Formula; Symmetry; Case; lab value; Theory; Result
AlYO3 perovskite; -; -; AlYO3 (P63/mmc): volume 12.34 Å³/atom (diffraction); PBE0; average volume per atom 10.1 A^3/atom
NbSc2; No. 12; -; -; r2SCAN; ΔE_f 0.08 eV/atom
Ni4Zn3Sb2O12(100) surface; No. 15; -; -; r²SCAN+U; surface energy σ 1.40 J/m2
CoSc2Ge2; No. 127; -; -; r2SCAN; "highest magnetic moment on any atom 1.45 Bohr magnetons; μ_0M_s 0.14 T; magnitude of the spin polarization at the Fermi level 38 %; E(lowest non-FM order) − E(FM) 21 meV per magnetic atom"
SnHfO4; No. 13; temperature: 300; -; derived from AMSET without the carriers' screening of phonons (r²SCAN's bands fitted to HSE06's, with spin-orbit coupling), and from the phonons' Boltzmann equation (r²SCAN); maximum n-type thermoelectric figure of merit at 600 K (κ_L scaled from 300 K) 0.0141
ordered Cd0.25Zn0.75S; No. 215; -; -; r²SCAN+rVV10; net magnetization 0.00 μB per atom
wolframite-type WNiO4; -; -; -; r²SCAN+U, with HSE06's ε∞; "frequency of the highest optical mode at the Γ point (LO–TO splitting included) 902 1/cm; static birefringence 1.03"
CoAl6; Cmcm; (111) surface, no spin; -; r2SCAN; E_vac − E_F 4.16 eV